We ran PBE on VO2 in Pnma and found that its net magnetization is 0.33 μ_B/atom.
We ran PBE on CrNbS4 in Cm, monoclinic and found that its net magnetization is 0.10 μ_B/atom.
We ran PBE on the (110) surface of Mn2CoAu in P4/mmm (8.4 Å film) (remark: not the ground state) and found that its net magnetization is 2.26 μ_B/atom.
When the (10-10) surface plane of NiAs-type CrTe (7.0 Å film) is calculated with revPBE, the net magnetization is 1.96 μ_B/atom.
We ran PBE on the (1 0 0) surface plane of CsVAs2Te7 in C2, monoclinic (15.9 Å film) and found that its net magnetization is 0.12 μ_B/atom.
When the (11-20) surface plane of AgCrSeTe in R3m, rhombohedral (8.6 Å film) is calculated with vdW-DF-cx, the net magnetization is 0.75 μ_B/atom.
When an ultrathin sheet of 2H-VS2 (3 layers) is calculated with LDA, the net magnetization is 0.22 μ_B/atom.
When Fe2CoNi in P4/mmm, tetragonal is calculated with PBEsol, the net magnetization is 1.97 μ_B/atom.
When alpha-Fe is calculated with PBEsol, the net magnetization is 2.09 μ_B/atom. Measurements on Fe (Im-3m) find a saturation moment per atom of 2.216 μB (extrapolated to 0 K).
When the (0 1 0) surface plane of FeNiB2 in Amm2, orthorhombic (5.6 Å film) is calculated with BLYP, the net magnetization is 0.21 μ_B/atom.
We ran PBEsol on the (1 1 0) surface plane of Fe2PtNi in Pmmm, orthorhombic (6.4 Å film) and found that its net magnetization is 1.70 μ_B/atom.
When the (11-20) surface plane of NiFe in P-6m2, hexagonal (6.2 Å film) is calculated with r2SCAN, the net magnetization is 1.86 μ_B/atom.
When the (1 0 0) surface plane of LiFeAs in P4/nmm, tetragonal (3.8 Å film) is calculated with PBE, the net magnetization is 0.71 μ_B/atom.
We ran PBE on VNbO4 in Cmmm, orthorhombic and found that its net magnetization is 0.32 μ_B/atom.
We ran PBE on the (1 0 0) surface plane of WVO4 in Cmmm, orthorhombic (13.3 Å film) and found that its net magnetization is 0.29 μ_B/atom.
When FeCo3 in P2/m is calculated with PBEsol, the net magnetization is 1.81 μ_B/atom.
When the (1 1 0) surface plane of B2 CoFe in Pm-3m, cubic (10.0 Å film) is calculated with PBEsol, the net magnetization is 2.25 μ_B/atom.
When an ultrathin sheet of ordered MnSe0.5Te0.5 in P4mm, tetragonal (3 layers) is calculated with LDA, the net magnetization is 0.72 μ_B/atom.
We ran LDA on an ultrathin sheet of FeBi2Se4 in R-3m, rhombohedral (1 layer) and found that its net magnetization is 0.57 μ_B/atom.
We ran PBEsol on L12 Fe3Ni (remark: doubtful) and found that its net magnetization is 1.88 μ_B/atom.
When a thin (100)-oriented layer of MnCoF4 (about 10 Å thick ({110} on the underlying tetragonal axes), with Br for the outermost F) is calculated with PBEsol, the net magnetization is 1.29 μ_B/atom.
We ran PBEsol on the (0 0 1) surface plane of MnAu2 in I4/mmm, tetragonal (17.4 Å film) and found that its net magnetization is 1.37 μ_B/atom.
When the (10-10) surface plane of Fe2Si in P-3m1, trigonal (13.5 Å film) is calculated with PBEsol, the net magnetization is 0.89 μ_B/atom.
When the (0 0 1) surface plane of Ni2Cu3 in C2/m, monoclinic (10.6 Å film) is calculated with PBEsol, the net magnetization is 0.09 μ_B/atom.
When Co2PtNiAl4 in Amm2, orthorhombic is calculated with WC, the net magnetization is 0.17 μ_B/atom.
We ran PBE on the (0001) surface plane of hcp Co (9.9 Å film) and found that its net magnetization is 1.66 μ_B/atom.
We ran r2SCAN on the (0001) surface plane of Pr2O3 in P-3m1, trigonal (5.9 Å film) and found that its net magnetization is 0.80 μ_B/atom.
When FeCoNi in P3m1 is calculated with PBEsol, the net magnetization is 1.56 μ_B/atom. Measurements on Fe0.3333Co0.3333Ni0.3333 (alloy, Fm-3m) find a saturation moment per atom of 1.7 μB (5 K, SQUID magnetometry).
We ran PBE on the (11-20) surface plane of CaMn2P2 in P-3m1, trigonal (3.7 Å film) and found that its net magnetization is 1.31 μ_B/atom.
When ordered MnSb0.75As0.25 in P-6m2, hexagonal is calculated with PBE, the net magnetization is 1.58 μ_B/atom.
When the (010) surface of Fe3Co in Cmmm (8.1 Å film) is calculated with PBE, the net magnetization is 2.41 μ_B/atom.
We ran LDA on a sheet of NiIBr in R3m (4 layers) and found that its net magnetization is 0.64 μ_B/atom.